First-principles data

TaNb₃C₄ (C2/m), 4.5 GPa | r²SCAN | cell volume per atom: 11 Å³/atom
Ba₂FeAl₆O₁₂ (R3̄) | PBE+U | cell volume per atom: 15 Å³/atom
In₈P₃As₅ (Pm), Pm ordering, 33% unlike pairs | GFN1-xTB (tight binding) | cell volume per atom: 27 Å³/atom
NbOs₂ (Fd3̄m) | PET-OMat-S (machine-learned potential) | cell volume per atom: 16 Å³/atom
BaSrO₂ (P4/mmm) | rigid-ion Morse (force field) | cell volume per atom: 19 Å³/atom
YScAlN₃ (I4mm), 12 GPa | GGA-PBEsol | cell volume per atom: 11 Å³/atom
Li₄GeO₄ (Cmcm) | MACE-MPA-0 (machine-learned potential) | cell volume per atom: 10 Å³/atom [observed: volume = 9.60 Å³/atom (diffraction)]
NiPdAs (P-62m) | MACE-MPA-0 (machine-learned potential) | cell volume per atom: 14 Å³/atom
HfSiO₄ (I4̄m2) | GGA-PBEsol | cell volume per atom: 11 Å³/atom [observed: HfSiO4 (I41/amd): volume = 10.73 Å³/atom (diffraction)]
CsSnCl₂Br perovskite (P4/mmm), +1% biaxial strain parallel to (001) | GGA-PBEsol | cell volume per atom: 36 Å³/atom
In3GaSb4 (Cm), -0.5% biaxial strain in the (001) plane | MACE-MPA-0 (machine-learned potential) | cell volume per atom: 34 Å³/atom
double perovskite LiLa₂RuO₆, uniaxially strained by +0.75% along [010] | MACE-MPA-0 (machine-learned potential) (remark: not the ground state) | cell volume per atom: 13 Å³/atom [observed: unstrained LiLa2RuO6 (P21/c): volume = 12.20 Å³/atom (diffraction)]
CdZnS₂ (R3m) | WC | cell volume per atom: 22 Å³/atom
Cd₅SSe₄ (R3m) | Stillinger-Weber (force field) | cell volume per atom: 27 Å³/atom
ScAlGa₂N₄ (Pm) | PET-OMat-S+D3(BJ) (machine-learned potential) | cell volume per atom: 12 Å³/atom
AlBN₂ (R3m) | r²SCAN | cell volume per atom: 8 Å³/atom